Calculations on MgHgS2 (magnesium mercury sulfide) (P4/mmm) with r2SCAN meta-GGA yield a cell volume per atom of 19.6 Å³ per atom.

Calculations on SbAgSn2Al2 (P-6m2) with PET-OMat-S (machine-learned potential) yield a cell volume per atom of 23.2 Å³ per atom.

With GGA-PBE, we obtain for Pb4SSeTe2 (P3m1) a cell volume per atom of 40.1 Å³ per atom.

Calculations on InAl3AsBi3 (Cm) (-1.2% biaxial strain in the (001) plane) with MACE-MPA-0 (machine-learned potential) yield a cell volume per atom of 31.4 Å³ per atom.

With PBE+D3(BJ), we obtain for HfTi3N4Cl4 (Cmm2) a cell volume per atom of 17.2 Å³ per atom.

With GGA-PBEsol, we obtain for BaTiO3 (barium titanium oxide) (Pm) a cell volume per atom of 12.8 Å³ per atom. In experiments on BaTiO3 (R3m), the volume is 12.84 Å³/atom (diffraction).

Calculations on La3AgGeS7 (P6_3) ((0001) biaxial strain, ε = +1%) with GGA-PBE yield a cell volume per atom of 23.7 Å³ per atom.

With r2SCAN meta-GGA, we obtain for GaSb4As5 (Cm) a cell volume per atom of 32.5 Å³ per atom.

Calculations on GaAlN2 (gallium aluminum nitride) (R3m) with PET-OMAD-S (machine-learned potential) yield a cell volume per atom of 11.7 Å³ per atom.

Calculations on NiI2 (nickel iodide) (R-3m) (P = 3 GPa) with DFT-LDA yield a cell volume per atom of 24.4 Å³ per atom.

Calculations on AlSb (aluminum antimonide) (P6_3/mmc) (P = 0.5 GPa) with PET-OMat-S (machine-learned potential) yield a cell volume per atom of 23.6 Å³ per atom. Experimentally, AlSb (F-43m) at ambient pressure has a volume of 28.86 Å³/atom (diffraction).

Calculations on Cs3Ta2NbO9 (P-3m1) with GGA-PBE yield a cell volume per atom of 14.2 Å³ per atom.

Calculations on InAl3O6 (indium aluminum oxide) (R3) with PBEsol+D3(BJ) yield a cell volume per atom of 9.4 Å³ per atom.

Calculations on Fe3Au3O8 (iron gold oxide) (R32) with GGA-PBEsol yield a cell volume per atom of 11.9 Å³ per atom.

With Stillinger-Weber (force field), we obtain for Zn3Se2Te (Imm2) a cell volume per atom of 24.7 Å³ per atom.

With GGA-PBEsol, we obtain for HfS2 (hafnium sulfide) (Fd-3m) a cell volume per atom of 22.0 Å³ per atom.

With GGA-PBEsol, we obtain for Zn3Al2Ge3N8 (Cmm2) (P = 5 GPa) a cell volume per atom of 11.0 Å³ per atom.

With GGA-PBEsol, we obtain for In3GaP2As2 (Amm2) (P = 1 GPa) a cell volume per atom of 25.0 Å³ per atom.

With MEAM (force field), we obtain for MnFe2Co (P2/m) (+2% biaxial strain in the (001) plane) a cell volume per atom of 11.9 Å³ per atom.

With rev-vdW-DF2, we obtain for Sn2CGe (P-6m2) a cell volume per atom of 21.3 Å³ per atom.

Calculations on HfRhGe (hafnium rhodium germanide) (P-62m) with SevenNet-0 (machine-learned potential) yield a cell volume per atom of 16.7 Å³ per atom.

With PET-OMat-S (machine-learned potential), we obtain for LiZnSb (lithium zinc antimonide) (P6_3mc) (uniaxial strain ∥ [010]: -2.4%) a cell volume per atom of 20.5 Å³ per atom.

With r2SCAN+rVV10, we obtain for rutile WO2 (P = 2.5 GPa) a cell volume per atom of 10.9 Å³ per atom. When WO2 (P21/c) at ambient pressure is measured, the volume is 11.09 Å³/atom (diffraction).

Calculations on In2BSb3 (I-4m2) with GGA-PBEsol yield a cell volume per atom of 28.4 Å³ per atom.

With MACE-MPA-0 (machine-learned potential), we obtain for intermetallic AuLiGa (F-43m) a cell volume per atom of 19.4 Å³ per atom.

Calculations on B2 AgZn (uniaxial strain ∥ [111]: +1%) with PET-OMat-S (machine-learned potential) yield a cell volume per atom of 16.2 Å³ per atom. When unstrained AgZn (Pm-3m) is measured, the volume is 15.72 Å³/atom (diffraction).

With optB88-vdW, we obtain for Ca4PBiO (I4mm) (+0.5% biaxial strain in the (100) plane) a cell volume per atom of 24.6 Å³ per atom.

With GGA-PBEsol, we obtain for ZnGa2S4 (I-42m) a cell volume per atom of 20.2 Å³ per atom.

Calculations on InCu7O4 (indium copper oxide) (C2/m) ((001) biaxial strain, ε = +1.2%) with GGA-PBE yield a cell volume per atom of 14.9 Å³ per atom.

Calculations on intermetallic Gd5Ru3Ga2 (I2_13) with PBE+U yield a cell volume per atom of 22.9 Å³ per atom.

Calculations on BaSrHf2O6 (P4/mmm) (-1.2% uniaxial strain along [110]) with GGA-PBEsol yield a cell volume per atom of 13.9 Å³ per atom.

With GGA-PBEsol, we obtain for In2GaAlSbAs3 (Cm) (uniaxial strain ∥ [100]: -3%) a cell volume per atom of 26.5 Å³ per atom.